Simulation summary

1. trigonal YMgKH6 (P3m1, #156): r²SCAN cell volume per atom 11 Å3/atom
2. trigonal ordered Ga0.5Al0.5N (P3m1, #156): SCAN cell volume per atom 11 Å3/atom
3. monoclinic Al2PCl2Br (P2/m, #10): PET-OMat-S+D3(BJ) (machine-learned potential) cell volume per atom 26 Å3/atom
4. lepidocrocite (HFeO2) (Cmcm, #63), pressure: 2.5 GPa: r²SCAN (remark: not the ground state; doubtful: the cell's symmetry or starting geometry may have kept it from a lower structure) cell volume per atom 9 Å3/atom [lab value: HFeO2 (Cmcm) at ambient pressure: volume 9.26 Å³/atom (diffraction)]
5. trigonal ordered Sn0.25Ge0.375Si0.375 (P3m1, #156), pressure: 2 GPa: PET-OMAD-S (machine-learned potential) cell volume per atom 24 Å3/atom
6. rhombohedral graphite (carbon), relaxed from C2/m: r2SCAN+rVV10 cell volume per atom 9 Å3/atom [lab value: volume 8.74 Å³/atom (diffraction)]
7. monoclinic ordered CdS0.5Se0.5 (Cm, #8), -1% (100) biaxial strain: GGA-PBE cell volume per atom 27 Å3/atom
8. tetragonal TiZrSr2O6 (P4/mmm, #123), pressure: 15 GPa: GGA-PBE cell volume per atom 12 Å3/atom
9. trigonal Pb3Ge2Si (P3m1, #156), pressure: 1.5 GPa: LDA cell volume per atom 28 Å3/atom
10. rhombohedral AlInO3 (R32, #155): optB88-vdW cell volume per atom 11 Å3/atom
11. cubic AlN (aluminium nitride) (Fm-3m, #225), under uniaxial strain of -1% in the [111] direction: PBEsol+D3 cell volume per atom 8 Å3/atom [lab value: unstrained AlN (P63mc): volume 10.43 Å³/atom (diffraction)]
12. hexagonal Co3VYB (P6/mmm, #191): GGA-PBE cell volume per atom 13 Å3/atom
13. GaAlPSb (Pmm2): GGA-PBEsol cell volume per atom 24 Å3/atom
14. rock-salt hafnium(III) nitride (Fm-3m, #225), pressure: 10 GPa: GGA-PBE cell volume per atom 11 Å3/atom [lab value: HfN (Fm-3m) at ambient pressure: volume 11.53 Å³/atom (diffraction)]
15. NbWSe3Te (P3m1), +1% uniaxial strain along [1-100]: rev-vdW-DF2 cell volume per atom 22 Å3/atom
16. Ga2TeSe (R3m): revPBE+D3(BJ) cell volume per atom 27 Å3/atom